First-principles data

Within TPSS, PtSi2 [Pnnm] is found to have a formation enthalpy of -0.4 eV/atom.

Within MACE-MPA-0+D3(BJ) (machine-learned potential), Ca2Al2Se5 [P-3m1] (+1.5% biaxial strain in the (0001) plane) (remark: without LO-TO splitting) is found to have an ω_max(Γ) of 437 cm-1.

As measured, ZrGeO4 (I41/a) has a volume of 10.41 Å³/atom (diffraction). ZrGeO4 (zirconium orthogermanate) [Cmmm] was studied in PET-OMAD-S (machine-learned potential), where its cell volume per atom equals 11 Å^3/atom.

Zn2CdSeTeS [Cm] was studied in HSE06, where its formation enthalpy equals -0.7 eV/atom.

Within revTPSS, SnB2TiSe6 [R-3] is found to have a formation enthalpy of -0.4 eV/atom.

CaIn2S3O [Cm] was studied in HSE06, where its frequency of the lowest Γ-point optical mode (negative values denote imaginary frequencies) equals 70.21 cm-1.

SiP (silicon monophosphide) [R3m] (+1% uniaxial strain along [1-100]) was studied in rev-vdW-DF2, where its average strain perpendicular to the loading direction equals -0.191 %.

Zn3Pt3Zr2Hf [Amm2] was studied in r2SCAN, where its formation enthalpy equals -0.9 eV/atom.